First-principles data

| crystal | space group | method | result | observed |
|---|---|---|---|---|
| FeLuO3 orthoferrite | - | r²SCAN | largest atomic moment 3.80 μB; magnetisation 0.00 T; lead of parallel spins over the best other order -270 meV per magnetic atom | saturation magnetisation = 0.01189 T (weak ferromagnetism of canted antiferromagnet); FeLuO3 (P63cm): ordered moment = 2.84 μB (for Fe, 6 K, neutron diffraction) |
| EuBO3 | R-3c | r²SCAN | largest atomic moment 5.98 μB; magnetisation 1.11 T; lead of parallel spins over the best other order 4 meV per magnetic atom | - |
| hexagonal TlNiCl3 (thallium nickel chloride) | P6_3/mmc, #194 | r²SCAN+rVV10 | largest atomic moment 1.57 μB; magnetisation 0.00 T; lead of parallel spins over the best other order -14 meV per magnetic atom | - |
| tetragonal Rb2PtCl5 (rubidium platinum chloride) | P4/mmm, #123 | HSEsol | largest atomic moment 0.26 μB; magnetisation 0.02 T | - |